DFT results

Compound & Space group & experiment & Method & Result \\
\hline
Sr$_{2}$AuSi$_{3}$ & Pmma & - & r²SCAN & formation energy per atom -0.68 eV atom⁻¹ \\
AlIrTeO$_{6}$ & P-42$_{1}$m & - & HSE06 & formation energy per atom -1.49 eV atom⁻¹ \\
ScSeBr & Pmmn & - & r²SCAN+rVV10 & bulk modulus B 29 GPa \\
LiGaO$_{2}$ & P2$_{1}$2$_{1}$2$_{1}$ & - & r²SCAN & formation energy per atom -2.21 eV atom⁻¹ \\
AgScSe$_{2}$ & P-3m1 & - & r²SCAN's bands fitted to HSE06's (with spin-orbit coupling) & HSE06+SOC band gap of the bands used 1.43 eV \\
Be$_{2}$SiCN$_{4}$ & I-42m & - & DD-r²SCANH & lowest direct band-to-band transition energy minus band gap in DD-r2SCANH 0.00 eV \\
LaBe$_{2}$C$_{2}$ & P4/mbm & - & r²SCAN & cell volume per atom 13.1 A^3/atom \\
brookite TiO$_{2}$ & - & refractive index = 2.7 (brookite), size of the birefringence = 0.117 (brookite, single crystal, at 589 nm, natural mineral, gamma minus alpha) & r²SCAN, on the structure from r²SCAN, of the electrons alone, at long wavelengths & index of refraction computed with r²SCAN 2.523; optical birefringence from the r2SCAN functional 0.118 \\
BaZrTeO6 & P312 & - & r²SCAN & magnetic moment per atom 0.00 μB/atom \\
Lu2CuMnO6 & P21/c & - & r²SCAN+U with independent particles and r²SCAN+U's gap, at long wavelengths & IPA birefringence Δn(0) in the static limit 0.104; long-wavelength refractive index (IPA) 2.53 \\
SrFe2O4 & Pnma & SrFe2O4 (P21/c): volume = 14.32 Å³/atom (diffraction) & r²SCAN & cell volume per atom 11.3 A^3/atom \\
CdIn & R-3m & - & r²SCAN+rVV10, from the Fermi surface & average unscreened plasma frequency 9.07 eV \\
Pt$_{15}$Sn$_{14}$S$_{18}$ & R3 & - & HSE06 & calculated energy band gap 0.35 eV \\
Tl$_{4}$SrTe$_{3}$ & I4/mcm & - & r²SCAN & magnetic moment per atom 0.00 μB/atom \\
LaAcO$_{2}$Te & I4mm & - & r²SCAN+rVV10 & calculated density 7.52 g/cm3; ΔE vs. competing phases 6 meV/atom; cohesion energy 6.58 eV atom⁻¹ \\
Hf$_{2}$O$_{3}$ & P-4m2 & - & r²SCAN & minimum eigenvalue of the electron-phonon resistivity tensor ρ$_{e}$-ph at 300 K 98.74 micro-ohm cm; resistivity anisotropy ρ$_{max}$/ρ$_{min}$ 1.83; electrical resistivity due to phonon scattering at 77 K, calculated with Ziman's formula and the r2SCAN functional 12.84 micro-ohm cm; temperature coefficient of resistivity (TCR) due to electron-phonon scattering at 300 K, calculated with r2SCAN 0.411 % per K; Drude relaxation time at 300 K (r2SCAN) 9.1 fs; intraband plasma energy at the r2SCAN level 2.15 eV \\
(112)-oriented Ca$_{2}$TcC$_{2}$ surface & Pnma & - & PBEsol & specific surface energy 1.22 J/m² \\
(40-41)-oriented ClO$_{3}$F surface & R3m & - & r²SCAN+rVV10 & specific surface energy 0.08 J/m² \\
Nb$_{3}$Mo$_{2}$B$_{12}$ & R-3m & - & r²SCAN & calculated energy band gap 0.00 eV \\
NiSeS & P3m1 & - & HSE06 & calculated energy band gap 0.00 eV \\
Fe$_{8}$OsBe$_{6}$Si$_{9}$ & Cmmm & - & r²SCAN & magnetic moment per atom 0.00 μB/atom \\
GeNbCl$_{8}$ & Cmmm & - & G0W0 with the Bethe-Salpeter equation (from r²SCAN) & calculated E$_{g}$^opt (G0W0+BSE) 1.18 eV; energy of the lowest-lying direct excitonic state at the G₀W₀+BSE level 1.20 eV; S$_{1}$ exciton binding energy on the G₀W₀ band structure 1.69 eV \\
(111)-oriented TaIrAl surface & Cmcm & - & r²SCAN & specific surface energy 2.35 J/m² \\
LiNbWO$_{6}$ & P1 & - & r²SCANh & static dielectric constant ε$_{0}$ 15.8 \\